{"formula": "ordered NiSi₀.₅Ge₀.₅", "sg": "#26", "xc": "DFT (PBE)", "longest distance from Ge to its first shell of neighbours [Å]": 2.451}
{"formula": "CdGeCS", "sg": "#25", "xc": "r2SCAN meta-GGA", "lowest optical phonon at the zone centre (negative if imaginary) [cm⁻¹]": 98.01}
{"formula": "Si (silicon)", "xc": "PW91", "energy relative to the lonsdaleite structure [meV/atom]": -11.74}
{"formula": "Sr2ZrNbO6", "sg": "P4/mmm", "xc": "DFT (PBEsol)", "energy of formation [eV/atom]": -3.12}
{"formula": "VZrSiGe", "sg": "#25", "xc": "DFT (PBE)", "volume [Å³/atom]": 16.6}
{"formula": "ordered AlP₀.₇₅As₀.₂₅", "sg": "#121", "xc": "DFT-LDA", "volume [Å³/atom]": 20.6}
{"formula": "ReMoS₄", "sg": "#164", "case": "at a pressure of 6 GPa", "xc": "DFT (PBE)", "density of states within about 0.4 eV of the Fermi level [states/eV per atom]": 0.415}
{"formula": "LuHf2Zr", "sg": "Pmm2", "xc": "SevenNet-0 (machine-learned potential)", "shear modulus (Hill average) [GPa]": 10.30, "Young's modulus (Hill average) [GPa]": 29.72, "Poisson's ratio (Hill average)": 0.443, "longitudinal speed of sound in a polycrystal [km/s]": 3.047, "transverse speed of sound in a polycrystal [km/s]": 0.978, "elastic Debye temperature [K]": 114.9}
{"formula": "tetragonal hafnium oxide", "xc": "DFT (PBE)", "energy relative to the C2/m structure [meV/atom]": 9.25}
{"formula": "SnTlPb₂Ti₁₂", "sg": "#187", "xc": "DFT (PBEsol)", "density of states within about 0.4 eV of the Fermi level [states/eV per atom]": 1.238}
{"formula": "PdNa₂C₂", "sg": "#164", "xc": "MACE-MPA-0 (machine-learned potential)", "volume [Å³/atom]": 18.6}
{"formula": "AlGa₃In₂P₆", "sg": "#8", "xc": "PBE0@PBE", "calculated smallest direct gap [eV]": 2.695}
{"formula": "MgAs₂O₅", "sg": "#63", "xc": "MACE-MPA-0 (machine-learned potential)", "remark": "without LO-TO splitting", "top optical phonon [cm-1]": 678}
{"formula": "ZrSiO₄ (zirconium silicate)", "sg": "#125", "case": "under +4.5% shear between [100] and [001]", "xc": "GW (G0W0 from PBE)", "calculated band gap [eV]": 5.11, "measured": "unstrained ZrSiO4 (I41/amd): band gap = 7.1 eV (estimate from synchrotron-excited luminescence spectra)"}
{"formula": "NbSiC2", "sg": "P63mc", "xc": "PET-OMAD-S (machine-learned potential)", "shear modulus (Hill average) [GPa]": 75.95, "Young's modulus (Hill average) [GPa]": 201.3, "elastic constant C11 [GPa]": 324.0, "elastic constant C12 [GPa]": 99.32, "elastic constant C13 [GPa]": 138.3, "elastic constant C33 [GPa]": 331.5}
{"formula": "PtIrSi2", "sg": "Pmn21", "case": "-1% biaxial strain in the (001) plane", "xc": "DFT-LDA", "density of states within about 0.2 eV of the Fermi level [states/eV per atom]": 0.130, "energy relative to the unstrained cell [meV/atom]": 3.701, "mean in-plane stress, positive in tension [GPa]": -4.134}
{"formula": "ordered GeS₀.₅Te₀.₅", "sg": "#8", "case": "biaxially strained by -1% in the (100) plane", "xc": "DFT (PBEsol)", "lattice constant a [Å]": 7.194, "lattice constant b [Å]": 3.941, "lattice constant c [Å]": 6.732, "density [g/cm³]": 5.608, "mean distance to the nearest neighbour [Å]": 2.582, "shortest distance from Ge to its first shell of neighbours [Å]": 2.493}
{"formula": "SnSi₅", "sg": "#11", "xc": "HSE03", "calculated smallest direct gap [eV]": 0.716}
{"formula": "CuPt-ordered GaP₀.₅As₀.₅", "case": "ε_[0001] = +2.4%, uniaxial", "xc": "HSE06 hybrid DFT", "calculated band gap [eV]": 1.42, "measured": "unstrained GaP0.5As0.5 (alloy, F-43m): band gap = 2.0 eV (300 K)"}
{"formula": "Pt₅Fe₃", "sg": "#6", "xc": "DFT (PBEsol)", "energy of formation [eV/atom]": -0.10}
{"formula": "Ni₃Co₃FeMn", "sg": "#166", "case": "biaxially strained by +1.5% in the (0001) plane", "xc": "MEAM (force field)", "volume [Å³/atom]": 11.4}
{"formula": "WPI", "sg": "#187", "xc": "DFT-LDA", "remark": "doubtful: it includes the strain energy of another functional's geometry", "energy of formation [eV/atom]": 0.10}
{"formula": "zinc-blende gallium nitride", "sg": "#216", "xc": "DFT-LDA", "hole mass (harmonic mean over directions) [m_e]": 0.337, "measured": "GaN (hexagonal, P63mc): hole mass = 0.8 m_e (300 K)"}
{"formula": "Cu₂SrO₂", "sg": "#141", "case": "biaxially strained by -1.6% in the (001) plane", "xc": "DFT (PBE)", "energy relative to the unstrained cell [meV/atom]": 2.378, "mean in-plane stress, positive in tension [GPa]": -1.442}
{"formula": "Mo3ReS6Se2", "sg": "P-6m2", "case": "+1% uniaxial strain along [1-100]", "xc": "PBE+D3(BJ)", "net moment [μB/atom]": 0.04}
{"formula": "NbP (niobium phosphide)", "sg": "#194", "xc": "WC", "energy of formation [eV/atom]": -0.59}
{"formula": "Al₃YO₆", "sg": "#12", "case": "biaxially strained by +1.5% in the (001) plane", "xc": "HSE06@PBE", "calculated band gap [eV]": 5.86}
{"formula": "ordered In₀.₆₂₅Ga₀.₃₇₅Te", "sg": "#5", "xc": "r2SCAN meta-GGA", "lattice constant a [Å]": 12.02, "lattice constant b [Å]": 7.054, "lattice constant c [Å]": 12.07, "density [g/cm³]": 5.854, "mean distance to the nearest neighbour [Å]": 2.774, "β of the conventional cell [°]": 90.08}
{"formula": "ordered Hf₀.₅Zr₀.₅O₂", "sg": "#65", "case": "ε_[001] = +3%, uniaxial", "xc": "DFT (PBE)", "longest distance from Zr to its first shell of neighbours [Å]": 2.135, "mean transverse strain [%]": -0.972}
{"formula": "FeSc₂NaO₆", "sg": "#148", "xc": "r2SCAN meta-GGA", "largest spin moment on one atom [μB]": 2.572}
{"formula": "Ce2Pt2CdPb", "sg": "Cm", "xc": "MACE-MPA-0 (machine-learned potential)", "shear modulus (Hill average) [GPa]": 22.18, "Young's modulus (Hill average) [GPa]": 59.60}
{"formula": "LuMo6S8", "sg": "R-3", "case": "+1.2% biaxial strain in the (0001) plane", "xc": "PET-OMat-S (machine-learned potential)", "volume [Å³/atom]": 18.2}